Formula & Symmetry & Method & Result & measured \\
\hline
Co$_{3}$GeSe$_{5}$ & P2/m & r2SCAN meta-GGA & plasma frequency 1.83 eV; root-mean-square Fermi velocity 2.96 ×10⁵ m/s; resistivity–mean free path product (ρλ) 47.7 ×10⁻¹⁶ Ω m²; lowest Drude plasma frequency 1.26 eV; maximum plasma energy ħω_p 2.29 eV; figure of merit ρλ along the optimal transport axis 31.7 ×10⁻¹⁶ Ω m² & - \\
Sc4C2SbTe & P-6m2 & r2SCAN meta-GGA & principal EFG component V$_{zz}$ at the C site 0.33 ×10²¹ V/m²; C quadrupolar asymmetry parameter η$_{Q}$ 0.00; principal EFG component V$_{zz}$ at the Sb site -33.4 ×10²¹ V/m²; Sb quadrupolar asymmetry parameter η$_{Q}$ 0.00; magnitude of the Sb quadrupole coupling constant 438 MHz; highest nuclear quadrupole resonance frequency of antimony 131 MHz & - \\
Y$_{3}$Rh$_{2}$AuZn$_{3}$ & P-62m & r2SCAN meta-GGA & heat of formation -0.73 eV/atom & - \\
W3MoTe4Se4 & P3m1 & r2SCAN+rVV10 & conduction-band density-of-states effective mass 1.3 mₑ; N$_{c}$ at 300 K 3.6e+19 cm^-3; E$_{CB2}$ − E$_{CB1}$ 0.23 eV; hole effective mass m$_{p}$* 0.83 mₑ; density of states effective mass of holes 1.3 mₑ; 300 K effective density of valence-band states N$_{V}$ 3.9e+19 cm^-3 & - \\
Bi$_{4}$V$_{2}$O$_{11}$ & P2$_{1}$/c & r2SCAN meta-GGA & 46 component of the elastic stiffness tensor in Voigt notation 1.4 GPa & - \\
LaYTi & P4/nmm & r2SCAN meta-GGA & heat of formation 0.10 eV/atom & - \\
C$_{20}$H$_{18}$N$_{2}$O$_{2}$S$_{2}$ & P-1 & r2SCAN+rVV10 & E_above_hull 196 meV/atom; cohesive energy 5.04 eV/atom; D$_{calc}$ 1.56 g/cm^3 & - \\
La$_{2}$Ti$_{3}$O$_{9}$ & I23 & r2SCAN meta-GGA & principal EFG component V$_{zz}$ at the La site 28.7 ×10²¹ V/m²; La quadrupolar asymmetry parameter η$_{Q}$ 0.00; magnitude of the La quadrupole coupling constant 143 MHz; highest nuclear quadrupole resonance frequency of lanthanum 30.7 MHz; principal EFG component V$_{zz}$ at the Ti site 2.45 ×10²¹ V/m²; Ti quadrupolar asymmetry parameter η$_{Q}$ 0.86 & - \\
K$_{2}$In$_{2}$As$_{3}$ & P2$_{1}$/c & r2SCAN+rVV10 & average Bader charge of K 0.78 e; average Bader charge of In 0.71 e; average Bader charge of As -0.99 e & - \\
MgPt$_{4}$Al$_{3}$ & Pmma & r2SCAN meta-GGA & theoretical electronic band gap 0.00 eV & - \\
CaO & P63/mmc & r2SCAN shifted to the HSE06 gap & n$_{∞}$ 1.83; high-frequency dielectric constant 3.34; refractive index n (λ = 589 nm) 1.86; birefringence in the long-wavelength limit 0.003; optical birefringence at 589 nm 0.004; reciprocal dispersive power 42 & CaO (Fm-3m): electronic permittivity 3.28 (square of refractive index, labelled sodium D line); CaO (cubic, Fm-3m): refractive index 1.838 (at 589 nm, 298 K) \\
RbLi2SbS4 & I-42m & r2SCAN+rVV10 & m$_{n}$* parallel to the (001) plane 0.81 mₑ; m$_{e}$* along c 0.66 mₑ & - \\
Au4GaSn5 & Immm & r2SCAN meta-GGA & imaginary dielectric function ε$_{2}$ (interband only) at 3 eV 9.4; imaginary dielectric function ε$_{2}$ (interband only) at 5 eV 4.0 & - \\
RhBO$_{3}$ & R-3c & r2SCAN meta-GGA & 4d orbital population per Rh atom (occupied states) 7.3; occupied Rh 4d band center relative to the valence band maximum -2.35 eV; 2p orbital population per B atom (occupied states) 1.0; occupied B 2p band center relative to the valence band maximum -6.48 eV; 2p orbital population per O atom (occupied states) 4.9; occupied O 2p band center relative to the valence band maximum -5.12 eV & - \\
Ti$_{13}$Nb$_{3}$ & Amm2 & r2SCAN meta-GGA & Bader volume averaged over Ti sites 16.2 Å^3; Bader volume averaged over Nb sites 24.2 Å^3 & - \\
NaCu$_{2}$F$_{6}$ & C2/m & HSE06 hybrid DFT & theoretical min. direct gap 1.01 eV & - \\
Y$_{5}$Ru$_{2}$Au & I4/mcm & r2SCAN meta-GGA & Y–Ru nearest-neighbor distance 2.81 Å; Y–Au nearest-neighbor distance 3.22 Å & - \\
Ca$_{2}$NiTaO$_{6}$ & P2$_{1}$/m & r2SCAN+U & 11 component of the elastic stiffness tensor in Voigt notation 255 GPa; 12 component of the elastic stiffness tensor in Voigt notation 110 GPa; 13 component of the elastic stiffness tensor in Voigt notation 103 GPa; 22 component of the elastic stiffness tensor in Voigt notation 302 GPa; 23 component of the elastic stiffness tensor in Voigt notation 108 GPa; 33 component of the elastic stiffness tensor in Voigt notation 254 GPa & - \\
SmCrTeO$_{6}$ & P-31c & r2SCAN+U & average Bader charge of Sm 2.35 e; average Bader charge of Cr 1.89 e; average Bader charge of Te 3.43 e; average Bader charge of O -1.28 e & - \\
orthorhombic CsAlH$_{4}$ & - & r2SCAN shifted to the HSE06 gap & n$_{∞}$ 1.58; high-frequency dielectric constant 2.51; refractive index n (λ = 589 nm) 1.61; birefringence in the long-wavelength limit 0.003; optical birefringence at 589 nm 0.003; reciprocal dispersive power 32 & - \\
PuZrAs2 & R-3m & r2SCAN meta-GGA & Pu-projected spin moment magnitude from a calculation with spin-orbit coupling 4.67 μB & - \\
C$_{16}$H$_{12}$CdN$_{10}$O$_{6}$ & P-1 & r2SCAN+rVV10 & average volume per atom 10.5 Å^3/atom & volume 11.40 Å³/atom (293 K, diffraction) \\
MnPd$_{6}$Zn$_{5}$ & Cmmm & r2SCAN meta-GGA & Pd–Zn nearest-neighbor distance 2.62 Å; Mn–Pd nearest-neighbor distance 2.67 Å & - \\
Pd(PO$_{4}$)(OH) & P-1 & r2SCAN meta-GGA & conduction-band density-of-states effective mass 2.9 mₑ; N$_{c}$ at 300 K 1.2e+20 cm^-3; E$_{CB2}$ − E$_{CB1}$ 0.20 eV; hole effective mass m$_{p}$* 2.8 mₑ; density of states effective mass of holes 3.5 mₑ; 300 K effective density of valence-band states N$_{V}$ 1.7e+20 cm^-3 & - \\
Rb$_{4}$NaTl$_{3}$I$_{8}$ & R-3m & r2SCAN+rVV10 & heat of formation -1.29 eV/atom & - \\
C$_{5}$H$_{6}$AgNO$_{3}$ & P2$_{1}$ & r2SCAN + spin-orbit coupling & valence-band spin splitting 0.00 meV; conduction-electron spin splitting 0.00 meV & - \\
Sc$_{2}$MgCu$_{2}$ & P4/mbm & r2SCAN meta-GGA & σ$_{abs}$/V for a small spherical nanoparticle in water at λ = 400–700 nm 25 μm²/μm³; σ$_{abs}$/V for a small spherical nanoparticle in water at λ = 700–1350 nm 5.9 μm²/μm³ & - \\
Fe$_{7}$Co & P2/m & r2SCAN meta-GGA & Bader volume averaged over Fe sites 11.5 Å^3; Bader volume averaged over Co sites 11.9 Å^3 & - \\
Sr$_{3}$Al$_{2}$ZrO$_{8}$ & P-3m1 & r2SCAN meta-GGA & bulk elastic modulus 113 GPa & - \\
Cu3Mn3Te8 & R-3m & r2SCAN meta-GGA & average Bader charge of Cu 0.25 e; average Bader charge of Mn 0.91 e; average Bader charge of Te -0.43 e & - \\
Gd$_{2}$PtAl$_{4}$Ge$_{2}$ & I4/mmm & r2SCAN meta-GGA & density of states at the Fermi level with spin-orbit coupling 0.32 per eV per atom & - \\
Rb$_{5}$SrNbAs$_{4}$ & Cc & r2SCAN+rVV10 & average volume per atom 35.6 Å^3/atom & - \\